Simulation summary

| compound | symmetry | system | measured | functional | remark | result |
|---|---|---|---|---|---|---|
| CrFeBSb | Pmn21 | - | - | GGA-PBE | - | ρ 7.250 g/cm³; mean nearest-neighbour (NN) spacing 2.193 angstrom; unit-cell edge length a 3.106 angstrom; lattice constant b 6.508 angstrom; c 5.449 angstrom; ⟨d⟩ from the Sb site to its 9 NNs 2.789 angstrom |
| SrYCo₄C₄ | F222 | - | - | MACE-MPA-0 (machine-learned potential) | - | wavenumber of the lowest-lying optical phonon at the Brillouin zone centre (negative if imaginary) 77.93 cm^-1 |
| ordered Cd₀.₂₅Zn₀.₇₅S | P3m1 | (101̄0) plane strained biaxially by +1.5%, remaining dimensions unchanged | - | LDA | - | elastic strain energy 4.967 meV per atom; average in-plane stress (σ_xx + σ_yy)/2 (tensile > 0) 2.540 GPa |
| KNaPdF₄ | Fmm2 | - | - | SevenNet-l3i5+D3(BJ) (machine-learned potential) | - | atomic volume 16.2 Å^3/atom |
| InGaAl2O6 | R3 | - | - | GW (G₀W₀@PBE) | - | computed band gap 4.99 eV |
| MoHfC2 | P-3m1 | - | - | LDA | - | DOS near E_F (about ±0.2 eV) 0.411 states/eV per atom; Fermi velocity averaged over the Fermi surface 3.297 10⁵ m/s |
| indium | R3̄m | - | - | PBE+D3(BJ) | - | DOS near E_F (about ±0.4 eV) 0.439 states/eV per atom |
| PbSrPt2O6 | P-6m2 | - | - | GGA-PBEsol | - | E_f -1.12 eV atom⁻¹ |
| Fe₂SnBiO₆ | R3 | - | - | PBE+U | - | unit-cell edge length a 5.534 angstrom; c 14.31 angstrom |
| Sr₂HfGeO₆ | Fm3̄m | - | - | LDA | doubtful | effective mass of electrons 0.63 m_0 |
| ordered Hf₀.₁₂₅Ti₀.₈₇₅Si | Cm | -1.6% [010] uniaxial strain | - | r²SCAN | - | unit-cell edge length a 10.08 angstrom; lattice constant b 7.187 angstrom; c 6.611 angstrom; ρ 5.121 g/cm³; mean nearest-neighbour (NN) spacing 2.472 angstrom; smallest first-neighbour distance of silicon 2.350 angstrom |
| Sr2TiSnO6 | Fm-3m | - | - | GGA-PBE | - | ρ 5.585 g/cm³; mean nearest-neighbour (NN) spacing 2.147 angstrom; unit-cell edge length a 8.045 angstrom; ⟨d⟩ from the Sr site to its 3 NNs 2.845 angstrom |
| ZnSiBi2 | P4/mmm | - | - | GGA-PBEsol | without LO-TO splitting | ω_max(Γ) 130 cm^-1 |
| Ba₂FeWO₆ double perovskite | Fm3̄m | biaxial ε_∥ = +1%, (001) plane | unstrained Ba2FeWO6 (I4/m): ordered moment 3.49 μB (for Fe, 10 K, neutron powder diffraction) | GGA-PBEsol | - | DOS near E_F (about ±0.2 eV) 0.243 states/eV per atom; spin polarisation near the Fermi level -100 %; highest spin moment of any atom 3.651 Bohr magnetons; elastic strain energy 1.508 meV per atom; average in-plane stress (σ_xx + σ_yy)/2 (tensile > 0) 2.013 GPa |
| Rh3Si2 | P-3m1 | - | - | MACE-MPA-0 (machine-learned potential) | - | wavenumber of the lowest-lying optical phonon at the Brillouin zone centre (negative if imaginary) 171.7 cm^-1 |
| ordered Sn₁.₅Ge₀.₅SiN₄ | Pm | +2% [001] uniaxial strain | - | GGA-PBE | - | atomic volume 13.9 Å^3/atom |
| Co₄TiGeO₈ | Cm | - | - | PBE+U | - | highest spin moment of any atom 2.710 Bohr magnetons |
| ordered Sn₀.₂₅Ge₀.₂₅Si₀.₅O₂ | P2/m | - | - | SevenNet-0 (machine-learned potential) | without LO-TO splitting | ω_max(Γ) 870 cm^-1 |
| TaMnCoAl | F4̄3m | - | - | WC | - | atomic volume 12.8 Å^3/atom |
| CdPbSe₂ | P4/mmm | pressurized to 4 GPa | - | WC | - | DOS near E_F (about ±0.2 eV) 0.166 states/eV per atom; Fermi velocity averaged over the Fermi surface 6.670 10⁵ m/s |
| NaLiW2O4 | C2/m | +1.5% uniaxial strain along [010] | - | GGA-PBEsol | - | first-shell W bond distance (max.) 2.154 angstrom; ⟨ε_⊥⟩ -0.344 % |
| Fe2CoNi | P4/mmm | +1% uniaxial strain along [001] | - | LDA | - | magnetic moment per atom 1.91 μB/atom |
| EuCaMn₄P₄ | P2/m | biaxial ε_∥ = -1.6%, (001) plane | - | GGA-PBE | - | first-shell Ca bond distance (max.) 2.901 angstrom; out-of-plane strain normal to (001) 0.972 % |
| niobium phosphide | I4₁md | pressurized to 2.5 GPa | - | MACE-MPA-0 (machine-learned potential) | - | wavenumber of the lowest-lying optical phonon at the Brillouin zone centre (negative if imaginary) 143.3 cm^-1 |
| NbN | Fm-3m | on the lattice of ZrN | NbN (Fm-3m): bulk modulus 319 GPa (on a polycrystal) | GGA-PBEsol | - | compression modulus 191 GPa |
| In3GaTe2Se2 | P3m1 | -4.5% uniaxial strain along [1-100], other dimensions held | - | HSE03 | - | computed band gap 0.99 eV |
| PdNi3 | R-3m | - | - | WC | doubtful: it includes the strain energy of another functional's geometry | E_f 0.09 eV atom⁻¹ |
| 3R-TaSe2 | R3m | - | TaSe2 (P63/mmc): volume 21.75 Å³/atom (diffraction) | r²SCAN+rVV10 | - | atomic volume 22.3 Å^3/atom |
| Ni₃Zn | Pm3̄m | - | - | r²SCAN+rVV10 | doubtful | Fermi velocity averaged over the Fermi surface 3.268 10⁵ m/s |
| RuCo2NiSi8 | C2/m | +0.5% biaxial strain in the (010) plane | - | SevenNet-0 (machine-learned potential) | - | atomic volume 13.6 Å^3/atom |
| Ni₄AgCuSn₂ | Pm | - | - | GGA-PBEsol | - | atomic volume 13.5 Å^3/atom |
| MnCo | R3̄m | -2% [112̄0] uniaxial strain | - | GGA-PBE | - | c 12.15 angstrom; ρ 9.080 g/cm³; mean nearest-neighbour (NN) spacing 2.403 angstrom; smallest first-neighbour distance of cobalt 2.403 angstrom; first-shell Co bond distance (max.) 2.467 angstrom; ⟨ε_⊥⟩ 0.513 % |